{"compound": "Ge7Si", "space_group": "P3m1", "method": "HSEsol", "calculated electronic band gap [eV]": 0.6}
{"compound": "CdZn3O4", "space_group": "Cm", "expt.": "CdZn3O4 (alloy, P63mc): band gap = 2.46 eV (film, near-band-edge luminescence)", "method": "PBEsol+D3(BJ)", "calculated electronic band gap [eV]": 0.3}
{"compound": "Ga₃TeSeS", "system": "sheet, biaxial strain ε_∥ = +1.5%", "method": "GLLB-SC", "calculated electronic band gap [eV]": 2.5}
{"compound": "PtScMgSi", "space_group": "P6₃mc", "method": "DFT-PBEsol", "calculated electronic band gap [eV]": 0.0}
{"compound": "WMo3S8", "space_group": "Pmm2", "system": "+3.6% shear strain between [100] and [010]", "method": "hybrid DFT (HSE06)", "calculated electronic band gap [eV]": 1.3}
{"compound": "CdCl₂ (cadmium dichloride)", "space_group": "R3̄m", "system": "[11̄00]–[0001] shear strain: +4.5%", "expt.": "unstrained CdCl2 (R-3m): band gap = 6.4 eV (single crystal, near-normal-incidence reflectance)", "method": "rev-vdW-DF2", "calculated electronic band gap [eV]": 3.2}
{"compound": "MnMg₇", "space_group": "Fm3̄m", "method": "WC", "remark": "not the ground state", "calculated electronic band gap [eV]": 0.0}
{"compound": "InScN₂", "space_group": "P3m1", "system": "ε_biax = +1.2% in the (0001) plane", "method": "hybrid DFT (HSE06)", "calculated electronic band gap [eV]": 2.3}
{"compound": "4H-SiC", "space_group": "P63mc", "system": "-1% uniaxial strain along [0001]", "expt.": "unstrained SiC (4H, P63mc): band gap = 3.26 eV (below 5 K)", "method": "hybrid DFT (HSE06)", "calculated electronic band gap [eV]": 3.2}
{"compound": "Pb₈S₃Se₅", "space_group": "Pm", "system": "ε_biax = +0.8% in the (001) plane", "method": "hybrid DFT (HSE06)", "calculated electronic band gap [eV]": 0.9}
{"compound": "AgSn4", "space_group": "P-6m2", "method": "DFT (LDA)", "calculated electronic band gap [eV]": 0.0}
{"compound": "HfSi₃O₈", "space_group": "P4̄", "method": "optB86b-vdW", "calculated electronic band gap [eV]": 4.8}